Simulation summary

ordered InAs0.75Sb0.25 (Amm2) was studied in r2SCAN, where its volume per atom equals 30 Å³ per atom. Experimentally, Te (P3221) at ambient pressure has a volume of 33.77 Å³/atom (diffraction). trigonal Te (P3221) (at 1 GPa) was studied in LDA, where its volume per atom equals 30 Å³ per atom. Within PET-OMat-S (machine-learned potential), Mn2PtNi5 (P4/mmm) (under uniaxial strain of -2% in the [100] direction) is found to have a volume per atom of 12 Å³ per atom. PbZnBiCl (P-6m2) (+1% biaxial strain in the (0001) plane) was studied in rev-vdW-DF2, where its volume per atom equals 28 Å³ per atom.